{"compound": "indium oxide (In2O3)", "space_group": "Pbcn", "system": "(010) slab, slab thickness = 5.6 Å", "method": "HSE06@PBE", "computed minimum vertical band gap [eV]": 1.889, "experiment": "bulk In2O3 (Ia-3): band gap = 2.6 eV"}
{"compound": "ilmenite TiNiO3(0001)", "space_group": "R-3", "system": "slab thickness = 9.2 Å", "method": "HSE03", "EA [eV]": 3.1}
{"compound": "ZrTa2C3", "space_group": "P-3m1", "system": "Sc substituting for Zr, 1 in 4", "method": "r2SCAN", "near-Fermi-level density of states (DOS, window half-width ≈ 0.4 eV) [states/eV per atom]": 0.260}
{"compound": "gallium aluminum nitride (GaAlN2)", "space_group": "P3m1", "system": "C incorporated on the N sublattice (next to 1 Al and 3 Ga), (0001)-oriented, in-plane biaxial strain of -2%, 1 of 18 sites doped", "method": "PBEsol", "cell parameter a [Å]": 3.083, "c-axis length [Å]": 5.184, "⟨d⟩ from the doped site to its 4 NNs [Å]": 1.935, "relative change in mean atomic volume [%]": 0.714}
{"compound": "Zn3S2Se", "space_group": "P2_1", "system": "P incorporated on the S sublattice (site 1 of 2), 1/8 substitution", "method": "PBEsol", "cell parameter a [Å]": 5.404, "b [Å]": 5.410, "c-axis length [Å]": 8.743, "⟨d⟩ from the doped site to its 4 NNs [Å]": 2.307, "relative change in mean atomic volume [%]": 0.061}
{"compound": "Al2AsSb(11-20)", "space_group": "R3m", "system": "slab thickness = 6.3 Å", "method": "PBE", "EA [eV]": 4.9}
{"compound": "tungsten selenide (WSe2)", "system": "two-dimensional crystal", "method": "PBE", "ionization energy [eV]": 5.1}
{"compound": "zirconium ruthenium tungsten silicide (Zr3RuW2Si3)", "space_group": "Amm2", "system": "(010) slab, slab thickness = 18.3 Å", "method": "r2SCAN", "near-Fermi-level density of states (DOS, window half-width ≈ 0.2 eV) [states/eV per atom]": 0.605}
{"compound": "PbSn2SeTe2", "space_group": "P3m1", "method": "RPBE", "computed minimum vertical band gap [eV]": 0.185}
{"compound": "GeSi2N4", "space_group": "R3m", "system": "neutral Ge vacancy (4-fold site), pure-element reservoirs, 28-atom supercell", "method": "PBE", "defect formation energy [eV]": 7.7}
{"compound": "sodium lithium niobium oxide (NaLi3Nb4O12)", "space_group": "R3", "method": "PBE", "calculated density [g/cm³]": 4.234, "average nearest-neighbor distance ⟨d_NN⟩ [Å]": 1.959, "cell parameter a [Å]": 5.283, "c-axis length [Å]": 29.56, "average distance d_avg from Li to the 6 nearest atoms [Å]": 2.254, "average distance d_avg from Na to the 6 nearest atoms [Å]": 2.372}
{"compound": "Al2GaAsSb2(010)", "space_group": "Imm2", "system": "slab thickness = 19.1 Å", "method": "PBEsol", "ionization energy [eV]": 4.8}
{"compound": "SnSSe", "space_group": "P21/m", "system": "Al substituting for Sn, 25% Al", "method": "r2SCAN", "computed maximum gap around the Fermi energy [eV]": 0.845, "computed gap between the highest occupied and lowest unoccupied levels [eV]": 0.000, "experiment": "SnSSe (alloy, P-3m1): band gap = 1.59 eV (nanostructure, diffuse reflectance)"}
{"compound": "Ge3C(11-20)", "space_group": "P3m1", "system": "slab thickness = 5.4 Å", "method": "PBEsol", "work function Φ [eV]": 4.8}
{"compound": "TiNbRu2", "space_group": "P4/mmm", "system": "(110) surface, 4.3 Å film", "method": "PBE", "remark": "doubtful: it includes the strain energy of another functional's geometry", "surface energy per unit area [J m⁻²]": 2.1}
{"compound": "SiO2", "space_group": "P1", "system": "neutral O vacancy (site 4 of 8), 24-atom host supercell, O-rich regime", "method": "vdW-DF-C09", "remark": "doubtful: it includes the strain energy of another functional's geometry", "defect formation energy [eV]": 5.3}
{"compound": "zinc-blende GaSb", "space_group": "F-43m", "system": "neutral Ga vacancy, 32-atom cell", "method": "PBE", "remark": "doubtful", "total magnetic moment per cell [μB]": 0.035, "max. atomic spin moment m_s [μB]": 0.001}
{"compound": "TiSnO4", "space_group": "I-4m2", "system": "Ga substituting for Sn, 1 in 5", "method": "PBE", "substitution energy [eV]": 1.2}
{"compound": "CoCuAl2", "space_group": "P4/mmm", "method": "r2SCAN", "near-Fermi-level density of states (DOS, window half-width ≈ 0.4 eV) [states/eV per atom]": 0.282, "spin polarization near E_F [%]": 3.78, "max. atomic spin moment m_s [μB]": 0.734}
{"compound": "orthorhombic perovskite HfSrO3", "space_group": "Pnma", "method": "SevenNet-l3i5 (machine-learned potential)", "formation energy from the elements [eV per atom]": -3.4, "experiment": "formation enthalpy = -426.26 kcal/mol (298 K)"}
{"compound": "L10 CuAu(110)", "system": "slab thickness = 8.2 Å", "method": "PBE", "surface energy per unit area [J m⁻²]": 1.1}
{"compound": "B2 TiCo(110)", "system": "slab thickness = 4.2 Å", "method": "PBE", "magnetization M [μB per atom]": 0.0}
{"compound": "silver sulfide (Ag2S)", "space_group": "Cmcm", "system": "(010) slab, slab thickness = 11.1 Å", "method": "PBE", "average nearest-neighbor distance ⟨d_NN⟩ [Å]": 2.419, "film thickness t from the outermost nuclear positions [Å]": 10.21, "shortest nearest-neighbor distance [Å]": 2.392}
{"compound": "Zn4SO3", "space_group": "P3m1", "method": "PBEsol", "formation energy from the elements [eV per atom]": -1.2}